* Cd$_5$SSe$_3$Te (R3m), -2.4% [11-20] uniaxial strain: PBE0+SOC calculated band gap 1.07 eV
* ordered In$_{0.5}$Al$_{0.5}$P (P3m1), -2.25% axial strain along [0001] at fixed cross-section: hybrid DFT (HSE06) calculated band gap 2.28 eV; vs experiment: In0.5Al0.5P (zincblende random alloy, F-43m): smallest direct gap = 2.6 eV (film, low-temperature optical absorption)
* In$_8$SnPb (C2/m), -1.6% (010) biaxial strain: hybrid DFT (HSE06) calculated band gap 0.00 eV
* CsK$_3$H$_4$O$_4$ (P1): DD-RSH-CAM calculated band gap 7.98 eV
* Ti2MoPt (Fm-3m): hybrid DFT (HSE06) calculated band gap 0.00 eV
* Cd$_3$Hg$_2$Se$_2$Te$_3$ (R3m): hybrid DFT (HSE06) calculated band gap 0.23 eV
* MgZnSb$_2$O$_7$ (C2): PBEsol+D3(BJ) calculated band gap 1.86 eV
* MgHgC4N4S4 (I-4), on the lattice of CdHgC4N4S4: DFT (r2SCAN) calculated band gap 2.78 eV
* CaPbScIn (F-43m): DFT (LDA) calculated band gap 0.00 eV
* Na2AgCl3 (Immm): hybrid DFT (HSE06) calculated band gap 3.99 eV
* CaMg$_2$PAs (P3m1): vdW-DF3-opt1 calculated band gap 1.27 eV
* Sc4ZrN4 (I4/m): LAK calculated band gap 0.00 eV
* MoCu$_2$Au$_2$ (P-3m1), keeping the MoPd$_2$Au$_2$ lattice: DFT (r2SCAN) calculated band gap 0.00 eV
* Ti$_4$Ru$_3$Ag (Pmmm): HSE12s+SOC calculated band gap 0.00 eV
* Ag$_4$InSn (Amm2): BEEF-vdW calculated band gap 0.00 eV
* LiO2Cl (Cmcm): hybrid DFT (HSE06) calculated band gap 4.57 eV